Computed values

Formula & Space group & Case & experiment & Theory & Remark & Result \\
\hline
Be$_{2}$ZnSe$_{3}$ & #9 & (001) biaxial strain, ε = +3.6% & - & PET-OMat-S (machine-learned potential) & - & total energy per atom referenced to zero strain 22.61 meV/atom; mean in-plane stress (negative in compression) 4.886 GPa \\
Li$_{2}$ThSnSe$_{4}$ & #10 & - & - & PBEsol & without LO-TO splitting & ω$_{max}$(Γ) 242 1/cm \\
ordered Cu$_{2}$Al$_{0.5}$Ga$_{0.5}$S$_{3}$ & #8 & (001) biaxial strain, ε = +2.4% & - & HISS & - & theoretical E$_{gap}$ 0.00 eV \\
GaB3As3Bi & P3m1 & - & - & r2SCAN & - & formation energy from the elements 0.22 eV per atom \\
ordered Sc$_{0.5}$In$_{0.25}$Ga$_{0.25}$N & #38 & - & - & r2SCAN+D3(BJ) & - & volume 13.8 Å3/atom \\
Mg$_{2}$ScNi$_{3}$ & #123 & - & - & vdW-DF-cx & - & theoretical E$_{gap}$ 0.00 eV \\
BaMg2AgZn & I4mm & - & - & r2SCAN+D3(BJ)+SOC & - & formation energy from the elements -0.16 eV per atom \\
3R-AgInO$_{2}$ & - & [1-100] axis strained uniaxially by -1.2% & unstrained AgInO2 (R-3m): volume = 14.63 Å³/atom (diffraction) & PET-OMat-S (machine-learned potential) & - & volume 15.3 Å3/atom \\